Simulation summary

WO3 [Pm-3m], on the lattice of ReO3 / GGA-PBE (remark: doubtful) / bulk modulus 278 GPa [measured: unstrained WO3 (P21/c): bulk modulus 27 GPa]
HfNb3N4 [Pm-3m] / r²SCAN / bulk modulus 316 GPa
Hg5ZnSSe5 [Pm] / PET-OMat-S (machine-learned potential) / bulk modulus 43 GPa
ZnNiCd2F8 [Immm] / PET-OMat-S (machine-learned potential) / bulk modulus 89 GPa
PdAuCu2Sn2 [Cmcm] / PET-OMAD-S (machine-learned potential) / bulk modulus 114 GPa
ordered Mg0.5Hg0.5Al2O4 [F-43m] / GGA-PBEsol / bulk modulus 186 GPa
Ga4AlSb5 [R3m] / PET-MAD-S 1.6 (machine-learned potential) / bulk modulus 49 GPa
ordered Sn0.625Si0.375 [P-43m] / GGA-PBE / bulk modulus 49 GPa
W2Co3Ni3 [Pmmm] / PET-OMat-S (machine-learned potential) / bulk modulus 248 GPa
LaBiAl2O6 [P4/mmm] / MACE-MPA-0 (machine-learned potential) / bulk modulus 197 GPa
rock-salt tin(II) telluride [Fm-3m] / rVV10 (remark: doubtful: the cell's symmetry or starting geometry may have kept it from a lower structure) / bulk modulus 41 GPa [measured: bulk modulus 37.8 GPa (isotropic average of measured elastic constants)]
ordered Zr0.5Ti0.5H [Pmmm] / RPBE / bulk modulus 113 GPa